Calculated properties

Task: estimate the DFT-LDA result for Cu₂Ge [#225].
Answer: density of states within about 0.2 eV of the Fermi level 0.365 states/eV per atom and mean Fermi velocity 10.72 10⁵ m/s

Task: estimate the hybrid DFT (HSE06) result for YLa₂Sc [#123].
Answer: volume 34.1 Å³/atom

Task: estimate the BEEF-vdW result for In₂CoSc₃ [#123] ((110) in-plane biaxial strain of +2.4%) (remark: doubtful).
Answer: spin polarisation near the Fermi level -8.81 % and energy relative to the unstrained cell 9.666 meV/atom

Task: estimate the DFT (r2SCAN) result for Ni₂RuY₃ [#123].
Answer: resistivity times mean free path, ρλ (along c) 9.881 10⁻¹⁶ Ω m²

Task: estimate the PET-OMAD-S (machine-learned potential) result for InAgSr [#44].
Answer: lowest optical phonon at the zone centre (negative if imaginary) 58.09 cm⁻¹

Q: What does SevenNet-0 (machine-learned potential) give for Ba₃As₅PN₈O₆ [#1]?
A: The volume is 15.4 Å³/atom.

Task: estimate the DFT (PBEsol) result for PtS [P42/mmc] (-0.8% biaxial strain in the (110) plane).
Answer: lowest optical phonon at the zone centre (negative if imaginary) 105.5 cm⁻¹

Q: What does HISS+SOC give for ZnAuPtSr [#160]?
A: The density of states within about 0.2 eV of the Fermi level is 0.299 states/eV per atom and the mean Fermi velocity is 7.799 10⁵ m/s.

Task: estimate the DFT (r2SCAN) result for Ga2PAs [P21/m].
Answer: lattice constant a 6.797 Å, lattice constant b 3.924 Å, lattice constant c 6.884 Å, density 4.699 g/cm³, mean distance to the nearest neighbour 2.354 Å and β of the conventional cell 109.2 °

Q: What does DFT (PBEsol) give for Ta₃C₂P [#194]?
A: The volume is 12.4 Å³/atom.

Task: estimate the hybrid DFT (HSE06) result for Ti₄BO [#10].
Answer: lowest optical phonon at the zone centre (negative if imaginary) 191.4 cm⁻¹

Q: What does DFT (r2SCAN) give for ordered GaAs₀.₈Sb₀.₂ [#119]?
A: The transverse speed of sound in a polycrystal is 2.854 km/s and the elastic Debye temperature is 326.9 K.

Task: estimate the r²SCAN+SOC result for AuPdCa₂P₂ [#38].
Answer: calculated band gap 0.00 eV

Task: estimate the DFT (PBEsol) result for fcc silver (-0.8% uniaxial strain parallel to [111]).
Answer: density of states within about 0.2 eV of the Fermi level 0.262 states/eV per atom, mean Fermi velocity 14.20 10⁵ m/s, Drude plasma energy (mean over directions) 9.202 eV, Drude plasma energy (in the basal plane) 9.190 eV, Drude plasma energy (along c) 9.226 eV and resistivity times mean free path, ρλ (mean over directions) 8.368 10⁻¹⁶ Ω m²
When unstrained Ag (Fm-3m) is measured, the plasma energy is 9.2 eV (optical constants) and the plasma energy is 8.81 eV.

Task: estimate the HSEsol result for rock-salt ZrC [Fm-3m] (+2% uniaxial strain along [111]) (remark: without LO-TO splitting).
Answer: highest zone-center phonon 433 cm-1
As measured, unstrained ZrC (Fm-3m) has a zone-centre TO phonon of 13 THz (zone-centre optical mode, TO and LO not distinguished).

Task: estimate the DFT (r2SCAN) result for RhHgTlI₆ [#149].
Answer: hole mass (harmonic mean over directions) 0.821 m_e

Q: What does HISS+SOC give for KO₂Cl [#63]?
A: The calculated band gap is 4.89 eV.

Task: estimate the DFT-LDA result for AlB₄N₅ [#44] ((001) in-plane biaxial strain of +2%).
Answer: calculated smallest direct gap 3.119 eV

Task: estimate the r²SCAN+rVV10 result for Zn7S2Te5 [R3m].
Answer: formation energy -0.61 eV/atom

Task: estimate the hybrid DFT (HSE06) result for Mo₅HfGe₂ [#115] (remark: without LO-TO splitting).
Answer: highest zone-center phonon 317 cm-1

Q: What does DFT (r2SCAN) give for Al₂ZnPdSr [#107]?
A: The density of states within about 0.2 eV of the Fermi level is 0.489 states/eV per atom.

Task: estimate the DFT (PBEsol) result for ScSr₂SbO₆ [#148] (remark: without LO-TO splitting).
Answer: highest zone-center phonon 763 cm-1

Task: estimate the Tersoff (force field) result for 3C-silicon carbide ((110) in-plane biaxial strain of +1.5%).
Answer: volume 10.0 Å³/atom
In experiments on unstrained SiC (F-43m), the volume is 10.35 Å³/atom (diffraction).

Task: estimate the DFT (PBEsol) result for InTlCuAgSe₄ [#82].
Answer: shear modulus (Hill average) 16.51 GPa, Young's modulus (Hill average) 45.07 GPa, highest zone-centre vibration of the computed cell 208.7 cm⁻¹, energy of mixing from AgCuIn2Se4 and AgCuTl2Se4 in the I-42m structure 0.634 meV/atom, Poisson's ratio (Hill average) 0.365 and longitudinal speed of sound in a polycrystal 3.480 km/s

Q: What does HSE06+D3(BJ) give for Sn₃Se₂Te₄ [#164]?
A: The calculated band gap is 0.00 eV.

Task: estimate the hybrid DFT (HSE06) result for Zn₂NiSr [#160] (lattice parameters set to SrNiCu₂ values) (remark: without LO-TO splitting).
Answer: highest zone-center phonon 246 cm-1

Task: estimate the MACE-MPA-0 (machine-learned potential) result for Pt₉Ti₂Hf [#164].
Answer: shear modulus (Hill average) 107.7 GPa, Young's modulus (Hill average) 282.4 GPa, highest zone-centre vibration of the computed cell 221.4 cm⁻¹, energy of mixing from TiPt3 and HfPt3 in the Pm-3m structure 10.77 meV/atom, Poisson's ratio (Hill average) 0.311 and longitudinal speed of sound in a polycrystal 4.679 km/s

Task: estimate the DFT (PBEsol) result for Ga₂FeTe₄ [#111] (-2.4% uniaxial strain parallel to [001]) (remark: not the ground state).
Answer: magnetic moment 0.55 μB/atom

Q: What does DFT (r2SCAN) give for ordered Si₀.₅Ge₀.₁₂₅Sn₀.₃₇₅ [#35] ((001) in-plane biaxial strain of +3%)?
A: The lattice constant a is 8.491 Å, the lattice constant b is 8.601 Å, the lattice constant c is 5.789 Å, the density is 4.251 g/cm³, the mean distance to the nearest neighbour is 2.525 Å and the shortest distance from Si to its first shell of neighbours is 2.465 Å.

Q: What does DFT (r2SCAN) give for C2Si3 [R3m]?
A: The density is 3.056 g/cm³, the mean distance to the nearest neighbour is 1.892 Å, the lattice constant a is 3.156 Å, the lattice constant c is 40.92 Å and the mean distance from the C site to its 4 nearest neighbours is 1.913 Å.

Task: estimate the DFT (PBEsol) result for Au₃Si [#194].
Answer: density of states within about 0.2 eV of the Fermi level 0.306 states/eV per atom

Task: estimate the HISS result for Pt₂CoMn₉ [#164] (remark: not the ground state; doubtful: the run may have ended in a false, metastable or unconverged electronic or spin state).
Answer: largest spin moment on one atom 4.007 μB